1. Sc2GeTe4 [P-1, triclinic], (001) face, 12.8 Å film: HSE03+SOC calculated smallest direct gap 1.033 eV
2. Mg2CdN2 [I4/mmm, tetragonal], (110) face, 4.4 Å film: GGA-PBEsol calculated smallest direct gap 0.622 eV
3. CsHO [Pnma, orthorhombic], (110) face, 9.2 Å film: HISS calculated smallest direct gap 4.798 eV
4. HgTlCl [P4/nmm, tetragonal], (100) face, 6.5 Å film: GGA-PBEsol calculated smallest direct gap 2.248 eV
5. wurtzite GaP, (11-20) face, 3.8 Å film: LDA calculated smallest direct gap 1.982 eV [experiment: GaP (wurtzite, P63mc): band gap 2.13 eV (nanostructure, 4 K)]
6. Mg2HgZnSe4 [I-42m, tetragonal]: HSEsol calculated smallest direct gap 2.031 eV
7. Ga2SiS [I-42d], (110) surface, 11.7 Å film: HSE calculated smallest direct gap 1.753 eV
8. AgZn2AlSe4 [I-42m, tetragonal], (100) face, 14.4 Å film: TM calculated smallest direct gap 1.280 eV
9. BaInAlTe4 [P4/nbm], (101) surface, 8.1 Å film: HSE calculated smallest direct gap 2.075 eV
10. Cs2Ga2As2O, (110) thin film, about 8 Å thick (on the ordered crystal's own axes): HISS calculated smallest direct gap 2.347 eV
11. GaAl3As3Sb [P3m1, trigonal], (11-20) face, 4.1 Å film: MS-PBEl calculated smallest direct gap 2.110 eV
12. LaFI2 [P6_3/mmc, hexagonal], atomically thin sheet, 1 layer: HSE06+D3 calculated smallest direct gap 3.837 eV